Simulation summary

At the vdW-DF-cx level, filled skutterudite CeFe4P12 shows a spin contribution to the Ce magnetic moment of 0.00 μB. At the DFT (LDA) level, Cd1 Ce1 Cs1 Se3 (space group Cmcm) shows a spin contribution to the Ce magnetic moment of 0.94 μB. According to r2SCAN+rVV10, CeMoO4Cl (space group Pc) has a spin contribution to the Ce magnetic moment of 0.92 μB and a spin contribution to the Mo magnetic moment of 0.01 μB. According to HSEsol, Ce1 Sn3 (space group Pm$\bar{3}$m) has a spin contribution to the Ce magnetic moment of 0.99 μB. At the RPBE level, CeB$_4$ (cerium tetraboride) (space group P4/mbm) shows a spin contribution to the Ce magnetic moment of 0.00 μB. At the vdW-DF-cx level, Ce3Pd3Bi4 (space group I-43d) shows a spin contribution to the Ce magnetic moment of 0.00 μB. At the HSE06+D3 level, CeN (cerium mononitride) (space group Fm$\bar{3}$m) shows a spin contribution to the Ce magnetic moment of 0.89 μB. According to MS2, CeRu2Si2 (space group I4/mmm) has a spin contribution to the Ce magnetic moment of 0.80 μB. According to HSEsol, Ce1 In5 Rh1 (space group P4/mmm) has a spin contribution to the Ce magnetic moment of 0.97 μB. Experiment gives it an ordered moment of 0.59 μB (tetragonal HoCoGa5-type, single crystal, for Ce, neutron diffraction refinement). At the revPBE+D3 level, Ce15B8N25 (space group R-3c) shows a spin contribution to the Ce magnetic moment of 0.09 μB. According to rev-vdW-DF2, CeIr2 (space group Fd-3m) has a spin contribution to the Ce magnetic moment of 0.00 μB. According to DFT-PBE, tetragonal cerium dicarbide has a spin contribution to the Ce magnetic moment of 0.00 μB. As measured, it has an ordered moment of 1.74 μB (for Ce, 5 K, neutron powder diffraction). At the vdW-DF-cx level, CeSi (cerium monosilicide) (space group Pnma) shows a spin contribution to the Ce magnetic moment of 0.59 μB. At the r2SCAN+D4 level, Ce1 Co1 In5 (space group P4/mmm) shows a spin contribution to the Ce magnetic moment of 0.97 μB and a spin contribution to the Co magnetic moment of 1.00 μB. According to HSE06+D3, CeRu4P12 (space group Im-3) has a spin contribution to the Ce magnetic moment of 0.90 μB. According to DFT-r2SCAN, Ce1 Cl1 O4 W1 (space group Pc) has a spin contribution to the Ce magnetic moment of 0.91 μB.